Calculated properties

CaGeI4 (P2_1/m, no. 11); r2SCAN+rVV10; volume 37.8 Å³ per atom
CCl2Nb2Pb (P-3m1, no. 164); r2SCAN+rVV10; share of sunlight that a flat surface absorbs 43 %; plasmonic quality −ε1/ε2 at 633 nm 0.16; reflectance at 633 nm 53 %
BiNbO4 (C2/c, no. 15); r2SCAN+rVV10; formation energy -2.34 eV per atom
Ca2H5Pd (Immm, no. 71), wavelength: 633, thickness: 10; r2SCAN+rVV10, from the optical spectrum; plasma energy of the free electrons 4.06 eV
Al4Ga2P5Si5 (R3m, no. 160); PBEsol, Reuss's bound at 300 K; Reuss bulk modulus at 300 K by PBEsol 83.6 GPa
BrI3Tl2 (I4mm, no. 107); DD-RSH-CAM with spin-orbit coupling; computed excess of the least direct gap over the band gap by DD-RSH-CAM 0.27 eV
AuPd (R-3m, no. 166); r²SCAN; formation energy -0.07 eV per atom
O3-NaO2Rh, temperature: 300, grain: 20; r²SCAN; lattice thermal conductivity in its best direction at 300 K by the Boltzmann equation in r2SCAN 55.44 W/(m K); mean lattice thermal conductivity with one isotope of each element at 300 K by the Boltzmann equation in r2SCAN 40.11 W/(m K); share of the heat-carrying phonons' scattering that is by four-phonon collisions at 300 K by the Boltzmann equation in r2SCAN 14 %; free path beyond which half of the heat is carried at 300 K by the Boltzmann equation in r2SCAN 74.0 nm
YbZnGe (P63mc); r²SCAN; phonon-limited resistivity at 300 K 22.5 μΩ cm
half-Heusler RuTeZr; HSE; computed least direct gap 1.75 eV
Au2Bi (Fd-3m, no. 227); r²SCAN; magnetic moment 0.00 μB per atom
sillimanite (Al2O5Si) (Pnma, no. 62); HSE; magnetic moment 0.00 μB per atom
HSTl (Cmc2_1, no. 36); vdW-DF-cx; formation energy -0.21 eV per atom
F3K (I4/mcm, no. 140); vdW-DF3-opt2; magnetic moment 0.00 μB per atom
AlGaMgSe4 (I-4, no. 82); r2SCAN+rVV10; lowest optical vibration at Γ 83 cm⁻¹; highest vibration at Γ, with the longitudinal shift 393 cm⁻¹
SnIF (Pnma); r2SCAN+rVV10; density 5.44 g/cm³; energy above competing phases 24 meV/atom; cohesive energy 3.40 eV/atom
As3NaO12Ti2 (R-3c, no. 167); r²SCAN; volume 14.0 Å³ per atom
PtTe2 (P-3m1); r²SCAN; formation energy -0.43 eV per atom; vs experiment: formation enthalpy = -14 kcal/mol, or -0.202 eV/atom (298 K)
AgLuSe2 (R3m, no. 160); r²SCAN; electronic permittivity by r2SCAN 7.18
O10P4 (R3c, no. 161); r²SCAN; volume 17.2 Å³ per atom; vs experiment: volume = 14.48 Å³/atom (diffraction)
MgO4Te (Cmmm, no. 65), temperature: 300; Boltzmann equation in PET-MAD (on a structure that the potential relaxed and DFT didn't); free path beyond which half of the heat is carried at 300 K by the Boltzmann equation in a learned potential 60.7 nm
Cl6Li2Ti (P-31m, no. 162); r²SCAN; density 2.48 g/cm³; energy above competing phases 53 meV/atom; cohesive energy 3.63 eV/atom
titanite-type AlCaO5Ta; r²SCAN; magnetic moment 0.00 μB per atom
Hf2Se (R3m, no. 160); r²SCAN; magnetic moment 0.00 μB per atom